r²SCAN+rVV10 run on NaH₄BO₄ [#9] finished: volume = 8.2 Å³/atom [experiment: NaH4BO4 (P21/c): volume = 8.88 Å³/atom (diffraction)]
G0W0@r²SCAN run on Cs₂HfO₃ [#63] finished: calculated excess of the least direct gap over the band gap by G0W0, before the exciton = 0.02 eV
DFT-HSE06 run on YThTaO₆ [#1] finished: volume = 12.5 Å³/atom
r²SCAN+rVV10 run on Li3CaVN3 [R-3] finished: magnetic moment = 0.00 μB/atom
r²SCANh run on BeTiN₂ [#186] finished: magnetic moment = 0.00 μB/atom
r²SCAN+rVV10 run on Tl₂In₄O₇ [#147] finished: bulk modulus = 97 GPa
DFT (LDA) run on KLaCu₂Sb₂ [#58] finished: magnetic moment = 0.00 μB/atom
DFT-r2SCAN run on Ag4SiO4 [P42/n] finished: magnetic moment = 0.00 μB/atom